First-principles data

## sphalerite-type cadmium selenide(110) surface, 4.3 Å film
r2SCAN results
electron affinity: 3.72 eV
observed: CdSe (P63mc): electron affinity 4.95 eV (approximate value)

## rutile-type zirconia(100) surface, 4.9 Å film
PBE results
electron affinity: 3.33 eV
observed: ZrO2 (phase not stated): electron affinity 2.07 eV

## ordered In0.25Al0.75N(11-20) surface (P3m1), 6.4 Å film
PBE results
electron affinity: 3.93 eV

## rock-salt scandium nitride(001) surface, 6.8 Å film
revPBE results
electron affinity: 3.17 eV

## WS2 (P63/mmc), sheet, 1 layer
HSE06 results
electron affinity: 3.60 eV
observed: WS2 (R3m): electron affinity 3.62 eV (film, 1 layer, inverse photoemission with UPS)

## α-quartz GeO2 (P3221), (0001) surface, 5.7 Å film
LDA results
electron affinity: 6.44 eV

## GaAlO3(11-20) surface (R3c), 9.8 Å film
LDA results
electron affinity: 5.15 eV

## SiO2 (silica) (Cc), (010)-oriented surface, 8.8 Å film
LDA results
electron affinity: 5.16 eV
observed: SiO2 (amorphous): electron affinity 0.9 eV (300 K, approximate)

## rucklidgeite (PbBi2Te4), nanosheet, 2 layers
r2SCAN+rVV10 results
electron affinity: 4.35 eV

## ordered Ba0.5Ca0.5F2(11-20) surface (R-3m), 4.1 Å film
PW91 results
electron affinity: 1.20 eV

## Ga2AlNP2(11-20) surface (P3m1), 3.6 Å film
PBE+D3(BJ) results
electron affinity: 3.54 eV

## zinc-blende cadmium sulfide(110) surface (F-43m), 4.2 Å film
PBEsol results
electron affinity: 3.99 eV
observed: CdS (P63mc): electron affinity 4.5 eV (approximate value)

## BaSbCl(010) surface (Cc), 5.3 Å film
PBEsol+D3(BJ) results
remark: doubtful: the cells may differ in a second way, such as a distortion that only some of them made, so their differences needn't come from the stated change
electron affinity: 4.08 eV

## zinc-blende AlAs (F-43m), (110) surface, 8.1 Å film
PBE results
electron affinity: 4.20 eV
observed: AlAs (F-43m): electron affinity 3.5 eV (300 K)

## SnSi2Ge3(010) surface (Imm2), 6.1 Å film, hydrogen-capped
PBE results
electron affinity: 3.33 eV

## InGaN2 (P3m1), (11-20) surface, 10.1 Å film
HSE06@PBE results
electron affinity: 4.44 eV

## Bi2SeTe2, nanosheet
HSE06@PBE results
electron affinity: 4.31 eV

## BaZnOS (barium zinc oxysulfide) (Cmcm), (100)-oriented surface, 9.8 Å film
PBEsol results
electron affinity: 2.55 eV

## Al5InAs6(010) surface (Cm), 6.1 Å film
PBEsol results
electron affinity: 5.07 eV

## Ga3AlIn2N6(10-10) surface (P31m), 9.9 Å film
PBEsol results
electron affinity: 4.24 eV

## CsKSe(110) surface (F-43m), 5.7 Å film
WC results
electron affinity: 1.28 eV

## Ga2SeS (R3m), sheet, 2 layers
PBEsol+D3(BJ) results
remark: doubtful
electron affinity: 3.97 eV

## GeSi2 (P3m1), (11-20) surface, 7.8 Å film, hydrogen-capped
HSEsol results
electron affinity: 3.25 eV

## BaTa2O6 (barium metatantalate) (Pbam), (100)-oriented surface, 12.2 Å film
LDA results
electron affinity: 3.55 eV